First-principles data

According to LAK, ordered Ba₀.₅Ca₀.₅Mg₂P₂ (Cmmm) (remark: doubtful: it includes the strain energy of another functional's geometry) has an energy of formation of -0.92 eV/atom. When Ti2Cu (I4/mmm) is measured, the formation enthalpy is -24.6 kJ/mol (calorimetry). At the DFT (PBEsol) level, Ti₂Cu intermetallic (Fd-3m) shows an energy of formation of -0.04 eV/atom. At the DFT-LDA level, Ti₅Hf intermetallic (Amm2) (remark: doubtful: it includes the strain energy of another functional's geometry) shows an energy of formation of 0.06 eV/atom. At the DFT (PBEsol) level, calcium palladium oxide (CaPdO₃) (P6₃/mmc) shows an energy of formation of -1.36 eV/atom. At the MACE-MPA-0 (machine-learned potential) level, KNaZnO2 (C2/m) shows an energy of formation of -1.41 eV/atom. At the SevenNet-0 (machine-learned potential) level, CuGaS2 (F-43m) shows an energy of formation of -0.51 eV/atom. According to r2SCAN meta-GGA, Ba5MgTe5S (Cm) has an energy of formation of -1.90 eV/atom. At the SOGGA level, NbRhAl5 (P4/mmm) shows an energy of formation of -0.46 eV/atom. At the DFT (PBEsol) level, ordered Hg₀.₂₅Zn₀.₇₅Te (I-42m) shows an energy of formation of -0.33 eV/atom. At the OFR2 level, tin selenide (Sn₃Se₄) (C2/m) (remark: doubtful: it includes the strain energy of another functional's geometry) shows an energy of formation of -0.37 eV/atom. According to r²SCAN+D3(BJ), lutetium copper cadmium arsenide (LuCuCdAs₂) (P3m1) (remark: doubtful: it includes the strain energy of another functional's geometry) has an energy of formation of -0.69 eV/atom. According to vdW-DF2, gold tin antimonide (Au₂SnSb) (P-6m2) has an energy of formation of 0.03 eV/atom. At the PET-OMAD-S (machine-learned potential) level, C2 N2 S2 Zn1 (C2/c) shows an energy of formation of 0.14 eV/atom. According to WC, Ag2ZnSnS4 (Ama2) has an energy of formation of -0.37 eV/atom. According to MACE-MPA-0 (machine-learned potential), TiNbAu₈ intermetallic (P4/m) has an energy of formation of -0.15 eV/atom. According to HSE06 hybrid DFT, Ba6 P5 Sb1 (P31m) has an energy of formation of -1.13 eV/atom. At the MACE-MPA-0 (machine-learned potential) level, AgTi₄ intermetallic (R-3m) shows an energy of formation of 0.06 eV/atom. According to HSE06 hybrid DFT, Al3 As5 B1 Ga1 (R3m) (remark: doubtful: it includes the strain energy of another functional's geometry) has an energy of formation of -0.35 eV/atom. According to DFT (PBEsol), CaMg₅ZnCu intermetallic (C2/c) has an energy of formation of -0.07 eV/atom. According to MS2, Zr₂AuIn₃ intermetallic (R-3m) has an energy of formation of -0.34 eV/atom. At the HSE06+D3(BJ) level, ScGa2Sb3As6 (P3m1) (remark: doubtful: it includes the strain energy of another functional's geometry) shows an energy of formation of -0.07 eV/atom. At the HSE06 hybrid DFT level, palladium bismuth telluride (Pd₂BiTe) (P-6m2) shows an energy of formation of -0.50 eV/atom. At the DFT (PBEsol) level, Ag4SbBi (F-43m) shows an energy of formation of 0.07 eV/atom. At the PET-OMat-S (machine-learned potential) level, MnPd₂Ni₆ intermetallic (C2/m) shows an energy of formation of -0.03 eV/atom. At the r2SCAN meta-GGA level, In₆Ag₂Ga intermetallic (P-3m1) shows an energy of formation of 0.04 eV/atom. According to r2SCAN meta-GGA, Al2 Co2 Cu1 Ir1 Mn2 (I222) (remark: doubtful: it includes the strain energy of another functional's geometry) has an energy of formation of -0.46 eV/atom. At the DFT (PBEsol) level, titanium indium arsenide (Ti₄InAs₃) (P6₃/mmc) shows an energy of formation of -0.71 eV/atom. At the r2SCAN meta-GGA level, Ag1 Cu1 Ge1 S3 (Cm) shows an energy of formation of -0.36 eV/atom. At the DFT (PBEsol) level, magnesium thallium aluminum telluride (MgTlAlTe₄) (I-4) shows an energy of formation of -0.39 eV/atom. According to vdW-DF, Nb₂CoZn intermetallic (P4/mmm) (remark: doubtful: it includes the strain energy of another functional's geometry) has an energy of formation of -0.04 eV/atom. At the AM05 level, Mn₃Cr₅ intermetallic (Im-3m) (remark: doubtful: it includes the strain energy of another functional's geometry) shows an energy of formation of 0.02 eV/atom. According to r2SCAN meta-GGA, SnGe6S2Se5 (C2/m) (remark: doubtful: it includes the strain energy of another functional's geometry) has an energy of formation of -0.16 eV/atom.